Computed values

According to PBEsol, HfSiO4 (Cmc21) has a volume of 23 Å³ per atom. Experiment gives HfSiO4 (I41/amd) a volume of 10.73 Å³/atom (diffraction).
At the PET-OMat-S (machine-learned potential) level, indium aluminum nitride (InAl3N4) (Pm) (+3% biaxial strain in the (001) plane) shows a volume of 12 Å³ per atom.
According to MACE-MPA-0 (machine-learned potential), Re3Pd5 (Pmm2) has a volume of 15 Å³ per atom.
According to PET-MAD-S 1.6 (machine-learned potential), 2H-GaAs (-2.25% uniaxial strain along [11-20]) has a volume of 23 Å³ per atom. In experiments on unstrained GaAs (F-43m), the volume is 22.59 Å³/atom (diffraction).